When Ba2CeMoO6 [P4/mnc] is calculated with r²SCAN+U, the volume is 15.5 Å³/atom.

When NiPtO3 [R3c] is calculated with a study of an altermagnet's splitting in HSE06 (with r²SCAN+U's k-mesh correction) (remark: from a coarse k-mesh), the mean altermagnetic splitting in HSE06 is 0.024 eV.

When Cs2ZnSnTe4 [I-42m] is calculated with DFT (r2SCAN), the net magnetic moment is 0.00 μB/atom.

We ran DFT (PBE) on siderite (FeCO3) [R-3c] and found that its net magnetic moment is 0.00 μB/atom.

When URuGe [Pnma] (spin-unpolarized) is calculated with DFT (r2SCAN), the density is 12.17 g/cm³, the cohesive energy is 5.64 eV/atom and the states at Fermi level is 1.499 per eV per atom.

When KF [Fm-3m] is calculated with DFT (r2SCAN), the net magnetic moment is 0.00 μB/atom.

When IrZn3 [P63/mmc] is calculated with DFT (r2SCAN), the shear modulus is 48 GPa and the Young's modulus is 130 GPa.

We ran r²SCAN+rVV10 on nitratine (nitrate of soda) [R-3c] and found that its computed least direct gap is 3.94 eV.

We ran hybrid DFT (HSE06) on Cs2HBr [Pmma] and found that its computed band gap is 4.19 eV.

As measured, K2PtI6 (P4/mnc) has an optical gap of 1.36 eV (powder). When K2PtI6 [R-3] is calculated with hybrid DFT (HSE06), the computed least direct gap is 1.58 eV.

When MgAl3SiAs5 [C2221] is calculated with DFT (r2SCAN), the formation energy is -0.53 eV/atom.

When Nb3Mn6Fe2B4 [Immm] is calculated with DFT (r2SCAN) (remark: the magnetic order is undecided), the net magnetic moment is 0.72 μB/atom.